| crystal | space group | theory | result | expt. |
|---|---|---|---|---|
| triclinic BaZnP2O7 | P-1, #2 | HSE06+D3 | lattice constant a 5.293 Å; lattice constant b 7.245 Å; lattice constant c 7.522 Å; cell angle α 102.53 degrees; cell angle β 92.32 degrees; cell angle γ 94.16 degrees | - |
| BaTm2ZnO5 | Pnma | PBEsol | lattice constant a 12.102 Å; lattice constant b 5.609 Å; lattice constant c 6.934 Å | a = 12.255, b = 5.678, c = 7.019 Å (diffraction, on the paper's own axes) |
| GdAlO3 perovskite | Pnma | PBE0 | lattice constant a 5.313 Å; lattice constant b 7.437 Å; lattice constant c 5.238 Å | a = 5.29, b = 7.44, c = 5.25 Å (powder XRD, on the paper's own axes) |
| uraninite (UO2) | - | r2SCAN+D4 | lattice constant a 5.457 Å | a = 5.47 Å (cubic) |
| cubic HoPt3 | Pm-3m, #221 | rVV10 | lattice constant a 4.155 Å | a = 4.058 Å (diffraction) |
| CsInCl3 | I4/m | PBE0 | lattice constant a 17.276 Å; lattice constant c 11.169 Å | - |
| hexagonal Y5Sn3 | P63/mcm, #193 | PBE | lattice constant a 8.971 Å; lattice constant c 6.585 Å | a = 8.902, c = 6.536 Å (hexagonal, hP16) |
| Pt5Se4 | P21/c | PBE | lattice constant a 6.669 Å; lattice constant b 4.691 Å; lattice constant c 11.274 Å; cell angle β 101.50 degrees | a = 6.577, b = 4.61, c = 11.122 Å (X-ray diffraction, on the paper's own axes) |